First-principles data

According to AM05, lithium zinc bismuth fluoride (LiZnBiF6) (P3, #143) (remark: doubtful: it includes the strain energy of another functional's geometry) has an enthalpy of formation of -2.39 eV/atom. At the r2SCAN+SOC level, Ta3NbAsBi3 (Cm) (remark: doubtful: it includes the strain energy of another functional's geometry) shows an enthalpy of formation of 0.22 eV/atom. According to r2SCAN, Sn2Ge2STe3 (R3m) (-1.5% biaxial strain in the (0001) plane) has a strain component in the direction normal to (0001) of 2.274 %. At the BLYP level, AgTlGeCl6 (P312, #149) (remark: without LO-TO splitting) shows a highest optical phonon frequency at Γ of 246 1/cm. At the M08-HX level, Mg3HgS3Te (Pmm2, #25) shows a computed direct band gap of 3.844 eV. In the lab, unstrained Cu2ZnSnSe4 (stannite, I-42m) shows a density of 5.67 g/cm³ (298 K). In the lab, unstrained Cu2ZnSnSe4 (I-42m) shows a = 5.696, c = 11.385 Å. According to r2SCAN, stannite CZTSe (+2% biaxial strain in the (110) plane) has a unit-cell parameter a of 5.705 Å, a lattice parameter c of 11.65 Å, a volumetric mass density of 5.497 g/cc, a mean nearest-neighbour (NN) spacing of 2.457 Å, a min. Zn–1NN distance of 2.482 Å and a maximum first-shell bond length around zinc of 2.506 Å. At the r2SCAN+rVV10 level, Ti2MnFeRu4 intermetallic (I4/mmm, #139) shows a mean density of states in a window of roughly ±0.2 eV centred on EF of 0.542 states/eV per atom, a spin polarisation near the Fermi level of 64.07 % and a max. atomic spin moment ms of 3.523 μB. According to PBEsol, Ti3Os intermetallic (Immm, #71) has a mean density of states in a window of roughly ±0.2 eV centred on EF of 1.089 states/eV per atom, a Fermi-surface average of vF of 2.777 10⁵ m/s, a GH of 85.95 GPa, a Young's modulus E in the Hill approximation of 220.6 GPa, a Poisson's ratio (Hill) of 0.283 and a vL (polycrystal) of 5.603 km s⁻¹. At the PBEsol level, thallium cadmium rhodium chloride (TlCdRhCl6) (P312, #149) (+0.5% biaxial strain in the (10-10) plane) shows a volume per atom of 27.6 Å^3/atom. At the AM05 level, α′-Ag3In (-1% uniaxial strain along [111]) (remark: doubtful: the k-mesh, or the interpolation on it, may be too coarse) shows a strain energy Es of 0.235 meV per atom and a σ (uniaxial, tension positive) of -0.637 GPa. At the PBEsol level, sodium thorium antimonide (Na2ThSb2) (P-3m1, #164) shows a stiffness matrix element C33 of 49.10 GPa, a stiffness matrix element C44 of 21.05 GPa, a Poisson's ratio (Hill) of 0.270, a vL (polycrystal) of 3.381 km s⁻¹, a transverse acoustic velocity vT in polycrystalline form of 1.897 km s⁻¹ and a θD^el of 200.2 K. According to HSE06, LaRh3Ga2 intermetallic (P6/mmm, #191) has a volume per atom of 17.4 Å^3/atom.